DFT results

tetragonal Li$_{2}$LuCl$_{5}$ (space group #87)
functional: MACE-MPA-0+D3(BJ) (machine-learned potential)
mean atomic volume: 23 Å3/atom

diantimony tritelluride, 2D slab, in-plane strain: +2%, biaxial
functional: LDA
strain energy: 6.436 meV per atom
average in-plane stress (tensile positive): 1.585 N/m

trigonal InBN$_{2}$ (space group #156)
functional: PET-OMAD-S (machine-learned potential)
remark: doubtful: it includes the strain energy of another functional's geometry
formation enthalpy: 0.4 eV/atom

Y$_{2}$Se$_{2}$Te, 2D slab
functional: HSE06
calculated VBM–CBM gap: 1.6 eV

orthorhombic dibismuth triselenide (space group #62), at 6 GPa
functional: r²SCAN+rVV10
calculated VBM–CBM gap: 0.9 eV
measured: Bi2Se3 (R-3m) at ambient pressure: band gap = 0.3 eV (298 K)

MgCd2ZnSe4 (space group Amm2), -1.2% uniaxial strain along [100]
functional: PET-OMAD-S+D3(BJ) (machine-learned potential)
strain energy: 0.532 meV per atom
uniaxial tensile stress (negative in compression): -0.567 GPa

rhombohedral Li$_{4}$FeAl$_{3}$O$_{8}$ (space group #166)
functional: r2SCAN
largest on-site spin moment: 4.120 μB

orthorhombic CoCu (space group #59), lattice parameters set to PtCu values
functional: TPSS
net magnetization: 0.9 Bohr magnetons per atom

tetragonal ordered W$_{0.5}$Mo$_{0.5}$O$_{3}$ (space group #99), under biaxial strain of -1% in the (001) plane
functional: HSE06@PBE
calculated VBM–CBM gap: 1.8 eV

trigonal Pb$_{2}$CaI$_{6}$ (space group #156)
functional: PBE+D3(BJ)
mean atomic volume: 41 Å3/atom

monoclinic ordered Ge$_{1.5}$Si$_{1.5}$N$_{4}$ (space group #9), under +1.5% shear between [010] and [001]
functional: PET-MAD-S 1.6 (machine-learned potential)
strain energy: 0.856 meV per atom
shear stress τ: 1.610 GPa

tetragonal TiWO$_{5}$ (space group #107)
functional: optB88-vdW
formation enthalpy: -2.6 eV/atom

tetragonal BaCaSn$_{2}$O$_{6}$ (space group #123)
functional: LDA
remark: doubtful: it includes the strain energy of another functional's geometry
formation enthalpy: -2.5 eV/atom

BeZnO2 (space group P3m1), -1.5% uniaxial strain along [1-100], other dimensions held
functional: PBE
static ε$_{r}$: 10

monoclinic OsSbS (space group #14), +4.5% [100] uniaxial strain, lateral dimensions fixed
functional: PBEsol
nearest-neighbor distance averaged over all atoms: 2.460 Å
smallest first-neighbour distance of osmium: 2.361 Å
largest Os–ligand distance in the first coordination shell: 2.847 Å

Sc2O3 (space group R-3c), at 2 GPa
functional: PBEsol
a: 5.308 Å
length of lattice vector c: 14.08 Å
ρ$_{calc}$: 4.000 g/cm³
nearest-neighbor distance averaged over all atoms: 2.053 Å
average distance from the Sc site to its 6 nearest neighbors: 2.116 Å
measured: Sc2O3 (Ia-3) at ambient pressure: density = 3.86 g/cm³ (calculated theoretical (pore-free) density)

HfSiO4 (space group R-3m)
functional: vdW-DF
calculated lowest direct band-gap energy E$_{dir}$: 1.826 eV

Mg3Fe2Ga7 (space group C2/c)
functional: PBE
formation enthalpy: -0.2 eV/atom

tetragonal Tl$_{2}$MnGeTe$_{4}$ (space group #121), under biaxial strain of +1.2% in the (001) plane
functional: SevenNet-0 (machine-learned potential)
mean atomic volume: 33 Å3/atom
measured: unstrained Tl2MnGeTe4 (I-42m): volume = 30.70 Å³/atom (175 K, diffraction)

monoclinic Mg$_{2}$Cd$_{3}$HgTe$_{6}$ (space group #8), under biaxial strain of +3% in the (100) plane
functional: PBE
mean atomic volume: 36 Å3/atom

tungsten(IV) sulfide, 2D slab
functional: HSE03
calculated VBM–CBM gap: 2.3 eV

Be3In (space group P-6m2)
functional: PBEsol
formation enthalpy: 0.7 eV/atom

orthorhombic Ti$_{2}$ZnSn (space group #47), at 4.5 GPa
functional: r²SCAN+rVV10
N(E) within ~0.2 eV of E$_{F}$: 0.646 states/eV per atom
average v$_{F}$: 3.696 10⁵ m/s

orthorhombic PbSi$_{3}$C$_{2}$Ge$_{2}$ (space group #35)
functional: GFN1-xTB (tight binding)
remark: without LO-TO splitting
highest phonon wavenumber at q = 0 (without LO–TO splitting): 729 cm⁻¹